First-principles data

revPBE predicts that Mg3ZnO4 (No. 221) (remark: doubtful: it includes the strain energy of another functional's geometry) has an energy relative to the R-3m structure of -3.71 meV/atom.
PBE+U predicts that Ta2CrO6 (No. 136) has a volume of 12.1 Å³ per atom. In the lab, it shows a volume of 11.64 Å³/atom (diffraction).
DFT-LDA predicts that Sc2InGaSe6 (R3) (remark: doubtful: the gap is so narrow that the bands may be inverted) has a hole mass (harmonic mean over directions) of 0.475 m_e.
LDA (VWN) predicts that Fe3MnPtNi (No. 99) (remark: doubtful) has a density of states within about 0.2 eV of the Fermi level of 0.965 states/eV per atom, a spin polarisation near the Fermi level of -1.98 % and a largest spin moment on one atom of 2.565 μB.
WC predicts that Sc5BN6 (No. 155) (remark: doubtful: it includes the strain energy of another functional's geometry) has a formation energy of -1.82 eV per atom.
r²SCAN gives Ta2Nb4C3 (No. 12) (C2/m ordered phase, 50% dissimilar pairs) a density of states within about 0.2 eV of the Fermi level of 0.270 states/eV per atom.
PET-MAD-S 1.6 (machine-learned potential) gives In8P5Sb3 (Pm) a formation energy of -0.27 eV per atom.
r²SCAN predicts that rock-salt HfN (No. 225) has a density of states within about 0.2 eV of the Fermi level of 0.302 states/eV per atom and a mean Fermi velocity of 11.01 10⁵ m/s.
AM05 gives GeSn2N4 (P21/m) (+3.6% shear strain between [100] and [010]) a computed smallest direct gap of 0.649 eV.
rev-vdW-DF2 gives In2B2N3Sb (No. 8) a formation energy of 0.08 eV per atom.
r²SCAN predicts that a free-standing 2D crystal of Zr2Ti2Te3Se5 has a work function of 5.15 eV.
PET-OMat-S (machine-learned potential) gives Sr4GeBr4 (P-43m) a shear modulus (Hill average) of 4.02 GPa, a Young's modulus (Hill average) of 11.39 GPa, an elastic constant C11 of 30.80 GPa, an elastic constant C12 of 18.75 GPa and an elastic constant C44 of 3.05 GPa.
PBE+D3(BJ) gives LiCuGa2S4 (No. 39) (remark: doubtful: it includes the strain energy of another functional's geometry) a formation energy of -0.84 eV per atom.
MACE-MPA-0 (machine-learned potential) gives MnFe2Pd4Ni5 (No. 25) ((100) in-plane biaxial strain of -1.2%) an energy relative to the unstrained cell of 2.847 meV/atom and a mean in-plane stress, positive in tension of -2.994 GPa.
PBE+D3 predicts that Ba2PbSnO6 (I4/m) (at 6 GPa) has a hole mass (harmonic mean over directions) of 1.340 m_e.
r²SCAN+D3(BJ) predicts that Hf2S2SeTe (No. 8) has a shortest distance from Te to its first shell of neighbours of 2.847 Å and a longest distance from Te to its first shell of neighbours of 2.855 Å.